## tetragonal perovskite barium titanate
PBEsol results
one-third of the trace of the high-frequency dielectric tensor: 5.877
orientationally averaged refractive index in the long-wavelength limit: 2.424
experiment: electronic permittivity 5.4, refractive index 2.39 (single crystal, wavelength not explicitly stated)

## germanium nitride (I-43d)
AM05 results
one-third of the trace of the high-frequency dielectric tensor: 5.830
orientationally averaged refractive index in the long-wavelength limit: 2.414
extraordinary minus ordinary refractive index: 0.000
experiment: Ge3N4 (Fd-3m): refractive index 2.4 (Brillouin scattering combined with laser ultrasonics)

## magnesium zinc tin oxide MgZnSn2O6 (R3)
PBEsol results
one-third of the trace of the high-frequency dielectric tensor: 4.303
orientationally averaged refractive index in the long-wavelength limit: 2.074

## potassium thallium bismuth sulfide K2TlBi3S6 (C2/m)
PBEsol results
remark: doubtful: it relaxed to a cell whose proportions differ from the given one's by over 8%
one-third of the trace of the high-frequency dielectric tensor: 10.05
orientationally averaged refractive index in the long-wavelength limit: 3.170